First-principles data

DFT-HSE06 run on WNb₂Cr₂N₅ in Imm2, no. 44 finished: calculated band gap = 0.00 eV
DFT-r2SCAN run on Fe₆Pt₃PdNi₂ in P4/mmm, no. 123 finished: calculated band gap = 0.00 eV
DFT-HSE06 run on Pt₃GeS₄ in Pmm2, no. 25, constrained to the Ni₃GeS₄ lattice finished: calculated band gap = 0.00 eV
r2SCAN+rVV10 run on Pd₂AuTl in P4₂/mmc, no. 131, at a pressure of 4 GPa finished: calculated band gap = 0.00 eV
DFT-r2SCAN run on Ga2PSb in P3m1, P3m1 order with 12% unlike pairs finished: calculated band gap = 0.00 eV
DFT-HSE06 run on Cu4P3Se4 in P-1 finished: calculated band gap = 1.72 eV
vdW-DF3-opt1 run on Pt2Mo-type VNi2 in Immm, +3.6% biaxial strain in the (001) plane, other dimensions held finished: calculated band gap = 0.00 eV
DD-r2SCANH run on BaPtO3 in P63/mmc, on the lattice of BaNiO3 finished: calculated band gap = 2.40 eV
HSE06+D3(BJ) run on TaSeS in Pm finished: calculated band gap = 0.00 eV; vs experiment: TaSeS (1T, P-3m1): band gap = 0 eV (a metal, no gap)
B1WC run on CuGaSiSe₄ in Aem2, no. 39 finished: calculated band gap = 1.40 eV
WC run on Ti4WCu3 in P4/mmm, -4.5% biaxial strain in the (100) plane finished: calculated band gap = 0.00 eV
DFT-PBEsol run on Ga4Al2PSb5 in P3m1, +0.75% uniaxial strain along [1-100] finished: calculated band gap = 0.00 eV
HSEsol run on ZrAuIn in P4̄3m, no. 215 finished: calculated band gap = 0.00 eV
HSE12s run on Nb₃VCr₂Co₂ in Pmm2, no. 25 finished: calculated band gap = 0.00 eV
AM05 run on Hf₃In₂ in R3̄m, no. 166 finished: calculated band gap = 0.00 eV
evGW@r2SCAN run on BiN2F5 in Immm, on the lattice of SbN2F5 finished: calculated band gap = 8.01 eV
DFT-HSE06 run on Pd₂AgCu₃ in I4/mmm, no. 139, I4/mmm configuration, 56% heteroatomic pairs finished: calculated band gap = 0.00 eV
PBEsol+DMFT run on TiHfN2 in R-3m, at 8 GPa finished: calculated band gap = 0.00 eV
DFT-r2SCAN run on zircon-type scandium orthovanadate, [001] axis strained uniaxially by -2.4% finished: calculated band gap = 3.08 eV; vs experiment: unstrained ScVO4 (I41/amd): optical gap = 3.49 eV (77 K, lowest band of the luminescence excitation spectrum)
MGGAC run on LiNbFeSn in F-43m finished: calculated band gap = 0.89 eV
PBE0 run on tetragonal strontium tin oxide finished: calculated band gap = 4.22 eV; vs experiment: SrSnO3 (Pnma): band gap = 4.16 eV
HSE06+D3(BJ) run on C₂₀H₁₆Br₄FeS₈Se₈ in P1̄, no. 2, biaxially strained by -2.4% in the (010) plane finished: calculated band gap = 0.00 eV
DFT (LDA) run on molybdenum (Mo) in Fm3̄m, no. 225 finished: calculated band gap = 0.00 eV; vs experiment: Mo (phase not stated): band gap = 0 eV (a metal, no gap)
DFT-HSE06 run on PtPdSi₂ in P4/mmm, no. 123 finished: calculated band gap = 0.00 eV
rev-vdW-DF2 run on Sn₃Cd₃Se₂Te₄ in Cm, no. 8 finished: calculated band gap = 0.00 eV
LAK run on α-quartz silicon dioxide in P3₂21, no. 154, shear strain of +3.6% between the [112̄0] and [0001] directions finished: calculated band gap = 6.51 eV; vs experiment: unstrained SiO2 (quartz, P3121): band gap = 9.0 eV (approximate)
DFT-HSE06 run on Ba₂CdSb₂ in Cmc2₁, no. 36 finished: calculated band gap = 1.05 eV
DFT-HSE06 run on delta-Al₃Ni₂ finished: calculated band gap = 0.00 eV
r2SCANh run on RbCrTe2 in C2/c finished: calculated band gap = 0.96 eV
HSE06@PBE run on ordered Hf₀.₇₅Zr₀.₂₅O₂ in P4̄m2, no. 115 finished: calculated band gap = 6.44 eV
mTASK run on SnC₂N₂Se₂ in P1̄, no. 2 finished: calculated band gap = 3.14 eV
DFT-HSE06 run on In5AlP4As2 in P3m1, +3% biaxial strain in the (11-20) plane, other dimensions held finished: calculated band gap = 0.55 eV